Computed values

[PBE] monoclinic CuF2 (P21/c), -4.5% uniaxial strain along [001] (remark: not the ground state): cell length a = 3.377 Å, unit-cell parameter b = 4.712 Å, c lattice constant = 5.166 Å, density = 4.712 g/cm^3, average nearest-neighbor distance = 1.937 Å, shortest F nearest-neighbour distance = 1.937 Å; vs lab value: CuF2 (P21/c): a = 3.302, b = 4.56, c = 5.352 Å (295 K, powder X-ray diffraction, on the paper's own axes); unstrained CuF2 (P21/c): density = 4.85 g/cm³
[PBEsol] PtNiSi (I-4m2): cell length a = 3.904 Å, c lattice constant = 5.436 Å, density = 11.30 g/cm^3, average nearest-neighbor distance = 2.379 Å
[PBE] Nb2C (#164), under uniaxial strain of -1.5% in the [11-20] direction: cell length a = 3.135 Å, c lattice constant = 4.992 Å, density = 7.817 g/cm^3, average nearest-neighbor distance = 2.183 Å, shortest C nearest-neighbour distance = 2.183 Å, longest center-to-vertex distance in the C coordination polyhedron = 2.204 Å; vs lab value: unstrained Nb2C (Mo2C type, P-3m1): density = 7.85 g/cm³ (x-ray); unstrained Nb2C (Mo2C type, pseudohexagonal, P-3m1): a = 3.128, c = 4.974 Å
[PBE] YNi3Sn2 (#189): cell length a = 9.274 Å, c lattice constant = 4.248 Å